DFT results

When orthorhombic Ge3Sn5 in #42 is calculated with SevenNet-l3i5 (machine-learned potential), the E_f is 0.03 eV per atom. When tetragonal Hf4FeZn in #123 is calculated with GAM (remark: doubtful: a missing or small moment may come from starting with too little spin, or none), the electronic density of states near the Fermi level (within about 0.4 eV) is 0.887 states/eV per atom. We ran HSE03 on the (101) face of scheelite-type LiBiF4 (slab thickness = 4.8 Å) and found that its electron affinity (EA) is 1.72 eV. We ran hybrid DFT (HSE06) on tetragonal Ba2RuN2 in #139 and found that its theoretical largest energy gap near the Fermi level is 0.295 eV and its theoretical HOMO-LUMO gap is 0.295 eV. We ran AM05 on orthorhombic Zr5CN4 in #71 (remark: doubtful: it includes the strain energy of another functional's geometry) and found that its E_f is -1.86 eV per atom. We ran MACE-MPA-0 (machine-learned potential) on the (11-20) face of trigonal VMoC in #156 (slab thickness = 7.4 Å) and found that its surface energy γ is 2.93 J/m². We ran MS-PBEl on Co incorporated on the Sb sublattice (Co_{Sb}) (site 3 of 3) in hexagonal Sb2Te (site fraction 1/24) and found that its electronic density of states near the Fermi level (within about 0.4 eV) is 0.304 states/eV per atom. When a neutral Ni vacancy (site 3 of 5) in Co3Ni5 in Pmm2 (32-atom cell, Co-rich) is calculated with r2SCAN+rVV10 (remark: doubtful: it includes the strain energy of another functional's geometry), the E_f is 1.68 eV. We ran PET-OMat-S (machine-learned potential) on trigonal Rh3NiAl6 in #156 (remark: without LO-TO splitting) and found that its ω_max(Γ) is 366 cm⁻¹. We ran DFT (r2SCAN) on CaCoNiGe2 in I-4m2 and found that its net spin moment is 0.22 μ_B/atom. We ran DFT (PBEsol) on rhombohedral Sn3PtS7Te in #160 and found that its V/N is 23.8 A^3/atom. When neutral interstitial Cu (Cu_{i}) in rhombohedral SnGe14Si in #160 (supercell of 48 atoms) is calculated with DFT (r2SCAN), the maximum change in position of a host atom is 0.104 Å. We ran DFT (PBEsol) on orthorhombic SrPd2Ga in #59 and found that its V/N is 21.4 A^3/atom. We ran HISS on Si incorporated on the In sublattice (Si_{In}) in CsCl-type RhIn in #221 (dopant: Si, 12.5%) and found that its electronic density of states near the Fermi level (within about 0.4 eV) is 0.444 states/eV per atom. When Si incorporated on the Ga sublattice (Si_{Ga}) in rhombohedral Ca3Ir2Ga in #167 (site fraction 1/4) is calculated with rev-vdW-DF2, the electronic density of states near the Fermi level (within about 0.4 eV) is 0.515 states/eV per atom. We ran PET-OMAD-S (machine-learned potential) on neutral Nb on the Ta site (Nb_{Ta}) (next to 8 Ta) in orthorhombic Ta6NbMo in #65 (32-atom simulation cell, with respect to the elemental phases) and found that its E_f is 0.00 eV. When rhombohedral silica (SiO2) in #155 is calculated with revTPSS, the theoretical min. direct gap is 5.945 eV. Measurements on SiO2 (P42/mnm) find an optical gap of 8.75 eV (single crystal, 290 K, optical absorption threshold). When MoNi2Cu in P4/mmm is calculated with DFT (PBEsol), the Debye temperature derived from elastic moduli is 444.7 K. When Ge incorporated on the P sublattice (Ge_{P}) (site 1 of 2) in monoclinic In3PAs2 in #6 (site fraction 1/4) is calculated with hybrid DFT (HSE06), the theoretical largest energy gap near the Fermi level is 0.212 eV and the theoretical HOMO-LUMO gap is 0.000 eV. In the lab, undoped In3PAs2 (alloy, F-43m) shows a band gap of 0.7 eV (0 K, transmission edge and photoluminescence). We ran DFT (r2SCAN) on the (100) face of orthorhombic Cs3NaTe4 in #71 (slab thickness = 8.6 Å) and found that its electron work function is 3.05 eV. When the (110) surface of IrNiO4 in I41md (8.8 Å film) is calculated with DFT (LDA), the electronic density of states near the Fermi level (within about 0.2 eV) is 0.782 states/eV per atom and the largest on-site spin moment is 0.002 μ_B. We ran hybrid DFT (HSE06) on the (110) face of tetragonal Ni3Cu in #123 (slab thickness = 7.0 Å) (remark: doubtful: the run may have ended in a false, metastable or unconverged electronic or spin state) and found that its electron work function is 4.20 eV. We ran hybrid DFT (HSE06) on the (100) face of tetragonal FeIr2Ni in #119 (slab thickness = 7.3 Å) (remark: doubtful: it includes the strain energy of another functional's geometry) and found that its surface energy γ is 2.45 J/m². When the (110) face of monoclinic Pd4CuIn in #12 (slab thickness = 10.4 Å) is calculated with DFT (LDA), the electronic density of states near the Fermi level (within about 0.2 eV) is 0.517 states/eV per atom.